NiCuIn2 (C2/m) / PET-OMat-S (machine-learned potential) / shear modulus (Hill average): 36.26 GPa / Young's modulus (Hill average): 95.52 GPa / Poisson's ratio (Hill average): 0.317 / longitudinal speed of sound in a polycrystal: 4.107 km/s / transverse speed of sound in a polycrystal: 2.125 km/s / elastic Debye temperature: 269.3 K
rhombohedral MoSeTe (#160) / PET-OMat-S+D3(BJ) (machine-learned potential) / shear modulus (Hill average): 37.72 GPa / Young's modulus (Hill average): 91.76 GPa / elastic constant C11: 161.8 GPa / elastic constant C12: 37.29 GPa / elastic constant C13: 15.93 GPa / elastic constant C33: 69.98 GPa
orthorhombic SnGe2SiO8 (#35) / PET-MAD-S 1.6 (machine-learned potential) / shear modulus (Hill average): 142.3 GPa / Young's modulus (Hill average): 357.2 GPa
vacancy-ordered double perovskite Cs2PbCl6 (#225) / MACE-MPA-0 (machine-learned potential) / shear modulus (Hill average): 5.13 GPa / Young's modulus (Hill average): 12.87 GPa / elastic constant C11: 16.80 GPa / elastic constant C12: 4.65 GPa / elastic constant C44: 4.59 GPa / Poisson's ratio (Hill average): 0.254
tetragonal ordered Ge0.25Si0.75 (#115) / SevenNet-l3i5 (machine-learned potential) / shear modulus (Hill average): 44.20 GPa / Young's modulus (Hill average): 113.1 GPa / elastic constant C11: 150.0 GPa / elastic constant C12: 45.64 GPa / elastic constant C13: 61.81 GPa / elastic constant C33: 131.8 GPa
cubic Nb4CN3 (#221) / GGA-PBEsol / shear modulus (Hill average): 179.8 GPa / Young's modulus (Hill average): 456.9 GPa / elastic constant C11: 749.3 GPa / elastic constant C12: 123.9 GPa / elastic constant C44: 121.9 GPa / Poisson's ratio (Hill average): 0.271
fluorite HfO2 / MACE-MPA-0 (machine-learned potential) / shear modulus (Hill average): 111.1 GPa / Young's modulus (Hill average): 290.0 GPa / energy relative to the P21/c structure: 72.88 meV/atom / Poisson's ratio (Hill average): 0.305 / longitudinal speed of sound in a polycrystal: 6.081 km/s / transverse speed of sound in a polycrystal: 3.221 km/s [experimental value: HfO2 (P21/c): shear modulus 109.2 GPa (powder, sonic resonance at room temperature); HfO2 (monoclinic, P21/c): Young's modulus 240 GPa (298 K); HfO2 (phase not stated): Poisson's ratio 0.25 (bulk value)]
Ba2HfZrO6 (P4/mmm) / GGA-PBEsol / shear modulus (Hill average): 104.1 GPa / Young's modulus (Hill average): 258.9 GPa / elastic constant C11: 335.4 GPa / elastic constant C12: 84.51 GPa / elastic constant C13: 84.46 GPa
monoclinic CoAg2Cu (#10) / MACE-MPA-0 (machine-learned potential) / shear modulus (Hill average): 42.39 GPa / Young's modulus (Hill average): 113.3 GPa / Poisson's ratio (Hill average): 0.337 / longitudinal speed of sound in a polycrystal: 4.286 km/s / transverse speed of sound in a polycrystal: 2.126 km/s / elastic Debye temperature: 288.3 K
SiGe (Imm2) / GGA-PBEsol / shear modulus (Hill average): 56.73 GPa / Young's modulus (Hill average): 138.0 GPa / Poisson's ratio (Hill average): 0.216 / Vickers hardness (empirical estimate): 8.567 GPa / longitudinal speed of sound in a polycrystal: 6.314 km/s
monoclinic ordered Sn0.5Si0.5O2 (#4) / SevenNet-0 (machine-learned potential) / shear modulus (Hill average): 15.28 GPa / Young's modulus (Hill average): 31.99 GPa / Poisson's ratio (Hill average): 0.047 / longitudinal speed of sound in a polycrystal: 3.025 km/s / transverse speed of sound in a polycrystal: 2.085 km/s / elastic Debye temperature: 264.8 K
rhombohedral HfTa2NbC4 (#160) / MACE-MPA-0 (machine-learned potential) / shear modulus (Hill average): 210.3 GPa / Young's modulus (Hill average): 524.1 GPa / elastic constant C11: 609.4 GPa / elastic constant C12: 194.1 GPa / elastic constant C13: 221.8 GPa / elastic constant C33: 600.6 GPa